DFT results

Experimentally, unstrained NaI (Fm-3m) has a volume of 33.90 Å³/atom (diffraction). NaI (Fm-3m) (-0.5% biaxial strain in the (111) plane) was studied in GGA-PBEsol, where its atomic volume equals 33 Å^3/atom.

Within Stillinger-Weber (force field), CdZn5SeTe5 (P3m1) is found to have an atomic volume of 28 Å^3/atom.

Ga3V3N8 (P-6) was studied in GGA-PBEsol, where its atomic volume equals 13 Å^3/atom.

MgGeSb2 (Pna2_1) was studied in PET-OMat-S (machine-learned potential), where its atomic volume equals 33 Å^3/atom.

Sc5Al3N8 (P-6m2) (P-6m2 configuration, 25% heteroatomic pairs) was studied in r²SCAN, where its atomic volume equals 12 Å^3/atom.

In experiments on Si2N2O (Cmc21), the volume is 11.82 Å³/atom (diffraction). Within RPBE, sinoite (disilicon dinitride oxide) is found to have an atomic volume of 12 Å^3/atom.

In experiments on unstrained InN (P63mc), the volume is 15.39 Å³/atom (diffraction). Within GFN1-xTB (tight binding), w-indium nitride (+1.5% biaxial strain parallel to (0001)) is found to have an atomic volume of 18 Å^3/atom.

Co2Al13Zn (Amm2) was studied in PET-OMat-S (machine-learned potential) (remark: doubtful: it relaxed to a cell whose proportions differ from the given one's by over 8%), where its atomic volume equals 15 Å^3/atom.

WMoO6 (P4/mmm) (at 3 GPa) was studied in r²SCAN, where its atomic volume equals 13 Å^3/atom.

Within DFT-LDA, α-sodium aluminate (R-3m) is found to have an atomic volume of 9 Å^3/atom.

Within GGA-PBE, RhPtCu6 (P-6m2) (-1% biaxial strain parallel to (10-10)) is found to have an atomic volume of 13 Å^3/atom.

GaTa (Cmmm) (-3% uniaxial deformation along [010]) was studied in DFT-LDA, where its atomic volume equals 16 Å^3/atom.

As measured, TiO2 (P42/mnm) has a volume of 10.41 Å³/atom (diffraction). Within DFT-LDA, titanium dioxide (P4_2/nmc) is found to have an atomic volume of 9 Å^3/atom.

As measured, unstrained CdF2 (Fm-3m) has a volume of 13.03 Å³/atom (diffraction). Within GGA-PBEsol, cubic cadmium fluoride (-4.5% uniaxial deformation along [110]) is found to have an atomic volume of 13 Å^3/atom.

Within GGA-PBEsol, Hf3TiO8 (Pmm2) is found to have an atomic volume of 11 Å^3/atom.

When InGaO3 (P63/mmc) is measured, the volume is 11.42 Å³/atom (diffraction). monoclinic InGaO3 (C2/m) was studied in PET-OMAD-S (machine-learned potential), where its atomic volume equals 12 Å^3/atom.

MgZnO2 (P-4m2) (-2.4% biaxial strain parallel to (110)) was studied in GGA-PBE, where its atomic volume equals 12 Å^3/atom.

KGdIr2S6 (P4/mmm) (at a pressure of 4 GPa) was studied in MACE-MPA-0 (machine-learned potential), where its atomic volume equals 20 Å^3/atom.

SrAl2SnO6 (Imm2) (at a pressure of 3 GPa) was studied in GGA-PBE, where its atomic volume equals 11 Å^3/atom.

NaMgPt4 (P-6) was studied in SevenNet-0 (machine-learned potential), where its atomic volume equals 16 Å^3/atom.

Within MACE-MPA-0+D3(BJ) (machine-learned potential), TiSi3O8 (Immm) is found to have an atomic volume of 9 Å^3/atom.

Experiment gives GaAs (F-43m) a volume of 22.59 Å³/atom (diffraction). gallium arsenide (P6_3/mmc) was studied in PET-OMat-S (machine-learned potential), where its atomic volume equals 20 Å^3/atom.

When Cu (Fm-3m) is measured, the volume is 11.50 Å³/atom (diffraction). Within GGA-PBE, Cu (Fm-3m) is found to have an atomic volume of 12 Å^3/atom.

Within MACE-MPA-0 (machine-learned potential), Mn4Bi3As (P-6m2) is found to have an atomic volume of 21 Å^3/atom.

Within GGA-PBEsol, Ga2AsSb (R3m) is found to have an atomic volume of 26 Å^3/atom.

Experimentally, AlCu (C2/m) has a volume of 14.03 Å³/atom (diffraction). AlCu (R-3m) was studied in MACE-MPA-0 (machine-learned potential), where its atomic volume equals 14 Å^3/atom.

Within GGA-PBEsol, Ti2CSi (R-3m) (at a pressure of 2 GPa) is found to have an atomic volume of 13 Å^3/atom.

Within DFT-LDA, Ag2ZnGeS4 (I-4) (+1.5% biaxial strain parallel to (001)) is found to have an atomic volume of 20 Å^3/atom.

TiWO5 (I4mm) was studied in GGA-PBE, where its atomic volume equals 18 Å^3/atom.

VSnTe4 (P2/m) was studied in PBE+D3(BJ), where its atomic volume equals 28 Å^3/atom.

Measurements on MgSc2S4 (Fd-3m) find a volume of 21.43 Å³/atom (diffraction). magnesium scandium sulfide (Fd-3m) was studied in r²SCAN, where its atomic volume equals 22 Å^3/atom.

Within DFT-LDA, Lu2ScNb (Pmm2) is found to have an atomic volume of 22 Å^3/atom.